1. NbVN2 (#44), uniaxially strained by +2.4% along [001]: PBEsol (remark: doubtful) bulk resistivity at room temperature 28.9 micro-ohm cm
2. Zr2Si (#140): PBEsol B0 134 GPa
3. Ba2TiPdO6 (Fm-3m): HSE06 calculated smallest valence-to-conduction band gap at the same k-point 2.100 eV
4. RhB (Immm): vdW-DF-C09 density of states within about 0.2 eV of the Fermi energy 0.465 states/eV per atom, average Fermi velocity 3.428 10⁵ m/s
5. CsAg2RhF6 (#148), +1.6% strain along [11-20], no Poisson relaxation: r2SCAN minimum optical phonon frequency ω_min at the Γ point (imaginary modes negative) 39.07 cm^-1, relative permittivity εr (electronic contribution, averaged over directions) 2.881, static refractive index n(0) averaged over directions 1.697
6. As2SO (#2): LDA B0 37 GPa
7. Ga2PBi (I-42d): HSE12s+SOC calculated band-gap energy 0.24 eV
8. KCuSe (#63): HSE06 calculated band-gap energy 2.72 eV
9. MgYIr2Ga2 (#164): PBEsol minimum optical phonon frequency ω_min at the Γ point (imaginary modes negative) 66.29 cm^-1
10. La4SnSe3 (I4/mmm): PBEsol density of states within about 0.4 eV of the Fermi energy 0.478 states/eV per atom
11. Cu3Au-type Pd3Sn, +3.6% equibiaxial strain in (001): r2SCAN (remark: without LO-TO splitting) top zone-centre optical mode 193 cm^-1
12. KCl2 (#139): HSE06 calculated smallest valence-to-conduction band gap at the same k-point 3.766 eV
13. zinc-blende AlAs (F-43m), +1.5% uniaxial strain along [110]: LAK calculated band-gap energy 2.09 eV; vs experiment: unstrained AlAs (cubic, F-43m): band gap 2.16 eV (indirect)
14. Hg3ZnSe3Te (#160): optPBE-vdW Voigt–Reuss–Hill shear modulus 12.72 GPa, polycrystalline Young's modulus (Hill) 34.52 GPa, second-order elastic constant C11 59.23 GPa, second-order elastic constant C12 29.37 GPa, second-order elastic constant C13 28.95 GPa, second-order elastic constant C33 69.99 GPa
15. TiSTe (#187): HSE06+D3(BJ) density of states within about 0.2 eV of the Fermi energy 0.426 states/eV per atom, spin polarization near the Fermi level 14.46 %, largest local magnetic moment (spin contribution) 0.089 Bohr magnetons
16. Ca2Pt2CoNiP4 (#21): PET-OMat-S (machine-learned potential) B0 115 GPa
17. KTl2TaO4 (Cm): DD-RSH-CAM calculated band-gap energy 4.74 eV
18. RuPb2 (#140): LDA (remark: doubtful: it includes the strain energy of another functional's geometry) ΔHf 0.25 eV per atom
19. ScGaN2 (#166): LDA average volume per atom 10.0 A^3/atom
20. RbKS (#62): HSE06 length of lattice vector a 8.300 Å, lattice parameter b 4.999 Å, cell length c 9.505 Å, ρ_calc 2.638 g/cm3, nearest-neighbor distance averaged over all atoms 3.222 Å, mean nearest-neighbour (NN) distance of sulfur for a coordination number of 9 3.375 Å
21. Al3Ga2As5 (#160): optB88-vdW effective mass of electrons 0.07 m_0
22. AuAlSe2 (R-3m): TASK effective mass of electrons 0.20 m_0
23. Ta3VC2 (#6): rev-vdW-DF2 density of states within about 0.2 eV of the Fermi energy 0.329 states/eV per atom
24. GaMoO4F (#129), at 4 GPa: HSE12s calculated band-gap energy 5.00 eV
25. CsHSe (#6): r2SCAN+rVV10 calculated smallest valence-to-conduction band gap at the same k-point 2.853 eV
26. Au2CrO2 (#164), fixed Ag2CrO2 cell: MACE-MPA-0 (machine-learned potential) (remark: without LO-TO splitting) top zone-centre optical mode 515 cm^-1
27. WMoAl2 (#47): HSEsol calculated band-gap energy 0.00 eV
28. CdZn2SSe2 (#8): PBEsol B0 64 GPa
29. SbBN2 (#115): PBEsol ΔHf 0.28 eV per atom
30. α-SnS (Pnma), -1.5% uniaxial strain along [010]: HSE06 length of lattice vector a 11.39 Å, lattice parameter b 3.906 Å, cell length c 4.555 Å, ρ_calc 4.940 g/cm3, nearest-neighbor distance averaged over all atoms 2.630 Å, shortest center-to-vertex distance in the S coordination polyhedron 2.630 Å; vs experiment: SnS (Pnma): a = 11.2, b = 3.987, c = 4.334 Å (diffraction, on the paper's own axes); unstrained SnS (orthorhombic, Pnma): density 5.08 g/cm³
31. BaSrZnSi (#160): LDA density of states within about 0.2 eV of the Fermi energy 0.519 states/eV per atom, average Fermi velocity 2.790 10⁵ m/s
32. Zr4GaSi (I422): LDA density of states within about 0.2 eV of the Fermi energy 0.784 states/eV per atom